Simulation summary

HSE06 predicts that Pd2HfIn [Fm-3m] has a V/N of 17.6 Å³ per atom.
revPBE+D3 predicts that orthorhombic silicon(IV) selenide has a V/N of 25.5 Å³ per atom. As measured, SiSe2 (Ibam) has a volume of 28.25 Å³/atom (diffraction).
r2SCAN0 predicts that gamma-cuprous bromide [F-43m] has a V/N of 23.1 Å³ per atom. Experimentally, it has a volume of 23.09 Å³/atom (diffraction).
HSEsol gives spinel disodium tungstate an ion-clamped dielectric constant of 2.68.
r2SCAN+D3 predicts that tetragonal spinel lithium zinc niobate [P4₃22] has a formation energy from the elements of -2.48 eV per atom.
BLYP predicts that nickel subsulphide [R32] has a magnetization M of 0.00 μB per atom.
revPBE gives barium nickel tantalate [P-3m1] (remark: in its own antiferromagnetic order) a magnetization M of 0.00 μB per atom.
r2SCANh gives AlB2-type zirconium boride [P6/mmm] a V/N of 10.2 Å³ per atom. When it is measured, the volume is 10.18 Å³/atom (diffraction).
r2SCAN0 predicts that cubic perovskite cesium trichlorostannate has a computed band-gap energy of 1.94 eV. Experiment gives CsSnCl3 (Pm-3m) an optical gap of 2.83 eV (at room temperature, by diffuse reflectance, on a powder).
HSEsol gives scheelite-type potassium metaperiodate an ion-clamped dielectric constant of 2.57.
BLYP predicts that rock-salt KCl [Fm-3m] has a formation energy from the elements of -2.08 eV per atom. In experiments on KCl (Fm-3m), the formation enthalpy is -104.4 kcal/mol (from solid metal and gaseous halogen).
revPBE+D3 gives 3R-indium(II) selenide an a of 4.022 Å and a cell length c of 24.565 Å. Measurements on it find a = 4.015 Å (rhombohedral).